DFT results

Calculations on hexagonal cobalt vanadium phosphide (CoVP2) (P6_3/mmc, #194) with DFT (PBE) yield a formation energy of -0.66 eV per atom.

Calculations on hexagonal Pd-Zn compound Pd3Zn (P6_3/mmc, #194) with PET-OMAD-S (machine-learned potential) yield a formation energy of -0.32 eV per atom.

Calculations on monoclinic AsGaIn3P3 (Cm, #8) with DFT (r2SCAN) (remark: doubtful: it includes the strain energy of another functional's geometry) yield a formation energy of -0.39 eV per atom.

With MACE-MPA-0+D3(BJ) (machine-learned potential), we obtain for monoclinic Cd2IP3 (C2/c, #15) a formation energy of -0.31 eV per atom.

With MACE-MPA-0 (machine-learned potential), we obtain for ilmenite-type MgO3Sn (R-3, #148) a formation energy of -2.24 eV per atom.

With r2SCAN+rVV10, we obtain for an ultrathin sheet of monoclinic Bi4GeS8Sn (C2/m, #12) (1 layer thick) (remark: doubtful: it includes the strain energy of another functional's geometry) a formation energy of -0.40 eV per atom.

With MACE-MPA-0+D3(BJ) (machine-learned potential), we obtain for monoclinic lanthanum yttrium oxide (LaYO3) (C2/m, #12) a formation energy of -3.69 eV per atom.

With PET-MAD-S 1.6 (machine-learned potential), we obtain for an ultrathin sheet of Mo3SSe5 a formation energy of -0.78 eV per atom.

Calculations on orthorhombic lanthanum tin sulfide (La2SnS5) (Pbam, #55) with PET-OMAD-S (machine-learned potential) (remark: doubtful: it relaxed to a cell whose proportions differ from the given one's by over 8%) yield a formation energy of -1.41 eV per atom.

When RhSb3 (Im-3) is measured, the formation enthalpy is -135.2 kJ/mol (powder, high-temperature direct synthesis calorimetry). Calculations on RhSb3 (Im-3) with DFT (r2SCAN) yield a formation energy of -0.45 eV per atom.

Calculations on tetragonal Co-Cu compound CoCu2 (I4/mmm, #139) with DFT (PBE) yield a formation energy of 0.12 eV per atom.

With DFT (PBEsol), we obtain for cubic neodymium indium nitride (Nd3InN) (Pm-3m, #221) a formation energy of -0.89 eV per atom.

Calculations on monoclinic C2Hf3Si2Zr (Pm, #6) with DFT (PBE) (remark: doubtful: it includes the strain energy of another functional's geometry) yield a formation energy of -0.42 eV per atom.

With DFT (PBE), we obtain for Ni2TlSe2 (I4/mmm) (remark: doubtful: it includes the strain energy of another functional's geometry) a formation energy of -0.23 eV per atom.

Calculations on monoclinic GeMoSi5W2 (Cm, #8) with DFT (PBE) (remark: doubtful: it includes the strain energy of another functional's geometry) yield a formation energy of -0.30 eV per atom.

Calculations on monoclinic CGeSi3 (Cm, #8) with DFT (PBEsol) yield a formation energy of 0.24 eV per atom.